Q: What does r²SCAN+rVV10 give for NaCrBr3 [P21/c]?
A: The ρ_calc is 4.20 g/cm^3 and the E_coh per atom is 3.14 eV per atom.

Q: What does DFT-r2SCAN give for CuLaBaO4 [I4mm, #107]?
A: The mean atomic volume is 14.0 Å3/atom.

Task: estimate the DFT-r2SCAN result for Sn3NiLa [I4mm, #107].
Answer: ΔH_f -0.53 eV per atom

Q: What does r²SCAN+D4 give for BiAg3S3 [R-3, #148]?
A: The ΔH_f is -0.14 eV per atom.

Q: What does the learned potential PET-OMATPES, at its own relaxed structure and not DFT's give for BeUB [P6_3/mmc, #194]?
A: The MLIP-relaxed volume is 12.40 Å3/atom, the formation energy ΔE_f with structures relaxed and evaluated by a machine-learned interatomic potential is -0.098 eV per atom and the ML-potential decomposition energy (negative if stable, all structures relaxed with the same potential) is 249 meV/atom.

Task: estimate the r²SCAN+U result for VMnBiO5 [P-1, #2].
Answer: ρ_calc 5.80 g/cm^3 and energy above the lowest-energy combination of other phases -39 meV/atom

Task: estimate the DFT-r2SCAN result for Zn4Fe2Cs2As5 [I4/mmm, #139].
Answer: ρ_calc 5.45 g/cm^3, energy above the lowest-energy combination of other phases 15 meV/atom, E_coh per atom 2.77 eV per atom and DOS at E_F 0.15 per eV per atom

Task: estimate the DFT-r2SCAN result for Co2Sc [Fd-3m, #227] (treated as non-magnetic).
Answer: ΔH_f -0.13 eV per atom
Measurements on Co2Sc (Fd-3m) find a formation enthalpy of -97.5 kJ/mol (give or take 0.022, by direct synthesis calorimetry).

Task: estimate the DFT-HSE06 result for CaAgI3 [C2/m].
Answer: computed VBM–CBM gap 3.87 eV

Task: estimate the r²SCAN+U result for FeCoAgBa3O8 [P3m1, #156] (remark: the magnetic order is undecided).
Answer: magnetic moment 0.57 Bohr magnetons per atom

Q: What does a learned potential, at 300 K with vibrations, on a structure that the potential relaxed and DFT didn't give for VBO4 [I4_1/amd, #141]?
A: The volume at room temperature from a machine-learned potential including vibrational effects is 7.94 Å3/atom.

Q: What does DFT-r2SCAN give for ZnPt2HfSb2 [I-42d, #122]?
A: The ΔH_f is -0.74 eV per atom.

Q: What does DFT-r2SCAN give for PbHf3 [R3m, #160]?
A: The bulk modulus B is 103 GPa.

Q: What does DFT-r2SCAN give for Zr5Pt3Be [P63/mcm]?
A: The ΔH_f is -0.75 eV per atom.

Task: estimate the the learned potential PET-OMATPES, at its own relaxed structure and not DFT's result for Gd9O3N7 [R3m, #160].
Answer: MLIP-relaxed volume 15.36 Å3/atom, formation energy ΔE_f with structures relaxed and evaluated by a machine-learned interatomic potential -2.251 eV per atom and ML-potential decomposition energy (negative if stable, all structures relaxed with the same potential) 61 meV/atom

Q: What does DFT-PBE give for MnCrB [Ima2, #46]?
A: The mean atomic volume is 9.1 Å3/atom.

Q: What does r²SCAN+rVV10 give for MnNH3O [P2_1/m, #11]?
A: The ΔH_f is -0.81 eV per atom.

Q: What does DFT-HSE06 give for TlPO4 [Cmcm]?
A: The computed lowest direct bandgap is 3.07 eV, the ρ_calc is 6.26 g/cm^3 and the energy above the lowest-energy combination of other phases is -61 meV/atom.

Task: estimate the the learned potential PET-MAD, at its own relaxed structure and not DFT's result for AlYO3 [R-3, #148].
Answer: MLIP-relaxed volume 11.31 Å3/atom, formation energy ΔE_f with structures relaxed and evaluated by a machine-learned interatomic potential -3.458 eV per atom and ML-potential decomposition energy (negative if stable, all structures relaxed with the same potential) 194 meV/atom
Experimentally, AlYO3 (P63/mmc) has a volume of 12.34 Å³/atom (diffraction). Experimentally, AlYO3 (perovskite, Pnma) has a formation enthalpy of -1813.4 kJ/mol (298 K).

Q: What does DFT-r2SCAN give for CsClO4 [I4_1/amd, #141]?
A: The mean atomic volume is 18.6 Å3/atom.
In the lab, CsClO4 (F-43m) shows a volume of 21.01 Å³/atom (diffraction).

Task: estimate the HSEsol result for RbLaSe2 [R-3m].
Answer: ΔH_f -2.02 eV per atom

Task: estimate the DFT-r2SCAN result for Mg2YB6 [Pmma, #51].
Answer: mean atomic volume 10.4 Å3/atom

Q: What does r²SCAN+rVV10 give for ZnLa2O2Cl4 [P-4m2, #115]?
A: The mean atomic volume is 20.7 Å3/atom.

Q: What does vdW-DF-cx give for PaNI [R-3m, #166]?
A: The magnetic moment is 0.00 Bohr magnetons per atom.

Task: estimate the diffusion Monte Carlo on cohesion (with LDA's fixed nodes, against r²SCAN+rVV10) result for S [R-3, #148].
Answer: diffusion Monte Carlo correction to the cohesive energy -0.21 eV per atom

Q: What does DFT-r2SCAN give for Cu4La3SrO12 [Im-3, #204]?
A: The ρ_calc is 6.98 g/cm^3, the E_coh per atom is 5.26 eV per atom and the DOS at E_F is 0.196 per eV per atom.

Task: estimate the r²SCAN+rVV10 result for Hf3TaAs2Te3 [R3m].
Answer: computed VBM–CBM gap 0.00 eV

Q: What does r²SCAN+U give for VCs3Br2Cl3 [Cmcm, #63]?
A: The magnetic moment is 0.00 Bohr magnetons per atom.

Q: What does DFT-PBE give for IrErSi3 [I4mm, #107]?
A: The ΔH_f is -0.76 eV per atom.

Task: estimate the DFT-r2SCAN result for Al9Co2Ce [P6/mmm, #191].
Answer: mean atomic volume 17.0 Å3/atom

Q: What does r²SCAN+U give for Li2FeBr4 [Cmmm]?
A: The magnetic moment is 0.00 Bohr magnetons per atom.

Q: What does r²SCAN+U give for Fe2BaRbO6 [Cm, #8]?
A: The ΔH_f is -1.72 eV per atom.